Na2Cu3(SeO3)4·4H2O (P21/c): calculated and measured properties

Volume. Measurements give 11.22 Å³/atom (296 K, diffraction). Calculations give 11.14 Å³/atom with r2SCAN+U and 11.14 Å³/atom with r²SCAN.